Computed values

According to r²SCAN, the ruthenium copper aluminum silicide RuCu$_{2}$AlSi in I4mm has a V/N of 12 A^3/atom.

According to derived from HSE06 and from r²SCAN's bands with HSE06's correction to the gap (with spin-orbit coupling), PbFCl-type ZrOS (temperature: 300, carriers: holes, doping: 19) has a bandgap calculated with spin–orbit coupling (SOC) of 1.61 eV.

According to r²SCAN, MgNi2As in Fm-3m has a formation energy from the elements of -0.2 eV atom⁻¹.

At the GW (G0W0 from r²SCAN) level, ordered In$_{0.5}$Ga$_{1.5}$Se$_{3}$ in P1 shows a calculated band-gap energy of 2.2 eV.

At the r²SCAN level, ZrGeSb in Pnma shows a net magnetic moment μ of 0.0 μ_B/atom.

According to r²SCAN+rVV10, the thallium copper tantalum sulfide TlCu$_{2}$TaS$_{4}$ in Ama2 has a density ρ of 5.89 g/cc, a formation energy with respect to competing phases of 0 meV per atom and a cohesive energy E$_{c}$ of 4.65 eV atom⁻¹.

According to GGA-PBEsol, half-Heusler MgNiSb in F-43m (wavelength: 555, thickness: 10) has a yellowness (b*) of -28, a C* value in CIELAB colour space of 31, a flat-surface solar absorptance of 45 %, a luminous transmittance in daylight (10 nm film) of 63 %, a photon-energy span of the hyperbolic band of 0.00 eV and a reflectance difference between polarizations at 555 nm of 0 points.

According to G0W0 from r²SCAN, 1T-Lu2CCl2 in P-3m1 has a lowest direct r2SCAN+G0W0 bandgap of 2.01 eV and a r2SCAN-based G0W0 direct–fundamental gap difference of 0.11 eV.

According to r²SCAN, the copper zinc rhodium oxide CuZn$_{3}$RhO$_{5}$ in P3m1 has a formation energy from the elements of -1.3 eV atom⁻¹.

At the r²SCAN level, ScCu2Si2 in I4/mmm shows a highest Γ-point phonon frequency without LO–TO splitting of 517 cm-1, a min. optical phonon freq. of 142 cm-1 and an in-phase vibration frequency of Sc and its periodic replicas of 172 cm-1.

At the r²SCAN level, the lithium technetium nitride LiTcN$_{2}$ in P6$_{3}$/mmc shows a formation energy from the elements of -0.6 eV atom⁻¹.

At the r²SCAN, from the optical spectrum level, intermetallic Li$_{2}$PtSn in F-43m shows an ω$_{p}$,intra of 7.35 eV.

According to r²SCAN+rVV10, the thallium iron selenide TlFeSe$_{2}$ in Fdd2 has a m$_{e}$* of 2.31 mₑ.

According to r²SCAN+rVV10, the lithium indium bromide LiInBr$_{4}$ in I-4 has a hydrostatic piezoelectric charge coefficient of 0.0 pC/N, a largest shear piezoelectric strain constant of 27.1 pC/N and a maximum thickness-shear electromechanical coupling coefficient k² of 5.1 %.

At the r²SCAN level, Na2MgSn in P63/mmc shows a V/N of 28 A^3/atom. As measured, it has a volume of 27.85 Å³/atom (293 K, diffraction).

At the HSE level, Li$_{2}$CN$_{2}$ in R-3m shows a calculated smallest direct band-gap energy E$_{g}$,dir of 5.56 eV.

At the BEEF-vdW level, PbInIBr$_{2}$ in P-1 shows a density ρ of 4.56 g/cc.

At the r²SCAN+rVV10 level, SrS$_{4}$O$_{13}$ in C2/c shows a min. optical phonon freq. of 14 cm-1, a highest Γ-point phonon frequency including LO–TO splitting of 1439 cm-1, a total width Δω of the hyperbolic spectral ranges of 466 cm-1 and a lowest polar transverse optical phonon frequency ω$_{TO}$ of 131 cm-1.

According to r²SCAN+rVV10, Zn(NH3)CN2 in Cc has a density ρ of 2.21 g/cc and a cohesive energy E$_{c}$ of 4.10 eV atom⁻¹.

At the GGA-PBEsol level, the potassium platinum silicide KPtSi in Pnma shows a V/N of 28 A^3/atom.

According to HSE06+D3, TlOH in Cmc2$_{1}$ has a formation energy from the elements of -0.8 eV atom⁻¹. As measured, TlOH (phase not stated) has a formation enthalpy of -238.07 kJ/mol, or -0.82248 eV/atom.

According to r²SCAN+rVV10, Th$_{5}$SiSb$_{3}$ in Cm has a V/N of 33 A^3/atom.

According to r²SCAN, LiNO3 in R-3c has a net magnetic moment μ of 0.0 μ_B/atom.

According to r²SCAN+rVV10, averaged at 300 K, the barium hafnium selenide BaHfSe$_{3}$ in Pnma has an avg. m$_{h}$* of 0.63 mₑ.